Simulation summary

RuPd₂Ni₃Si₃ (space group Amm2, no. 38) was studied in PET-OMat-S (machine-learned potential), where its bulk modulus equals 197 GPa.
Within PBEsol, Pb2GaNbO6 (space group Amm2) is found to have a bulk modulus of 127 GPa.
Ir₂PtNi (space group P3m1, no. 156) was studied in PET-OMat-S (machine-learned potential), where its bulk modulus equals 268 GPa.
Measurements on HgF2 (Fm-3m) find a bulk modulus of 94.4 GPa (powder, high-pressure X-ray diffraction). cubic HgF₂ was studied in PBEsol, where its bulk modulus equals 101 GPa.
WV₃Si₂Ge₂ (space group Pm, no. 6) was studied in SevenNet-0 (machine-learned potential) (remark: doubtful: it relaxed to a cell whose proportions differ from the given one's by over 8%), where its bulk modulus equals 159 GPa.
Measurements on La (Fm-3m) find a bulk modulus of 23.1 GPa (fcc). Within MACE-MPA-0 (machine-learned potential), β-La is found to have a bulk modulus of 23 GPa.
When InTe (I4/mcm) is measured, the bulk modulus is 28.7 GPa (high-pressure diffraction). Within LDA, InTe (space group Pnnm) is found to have a bulk modulus of 32 GPa.
Mg₂ZnGe (space group Cmcm, no. 63) was studied in SevenNet-0 (machine-learned potential) (remark: doubtful: it relaxed to a cell whose proportions differ from the given one's by over 8%), where its bulk modulus equals 54 GPa.
Ir₂RhNiAl₄ (space group P4mm, no. 99) was studied in SevenNet-0 (machine-learned potential), where its bulk modulus equals 185 GPa.
TaCoNiAl (space group P4mm) was studied in PET-OMat-S (machine-learned potential), where its bulk modulus equals 187 GPa.
Measurements on ZrN (Fm-3m) find a bulk modulus of 249 GPa (cubic rocksalt). Within PBE, B1 ZrN is found to have a bulk modulus of 253 GPa.
Within SevenNet-0 (machine-learned potential), NbMoNi6 (space group P-6m2) is found to have a bulk modulus of 210 GPa.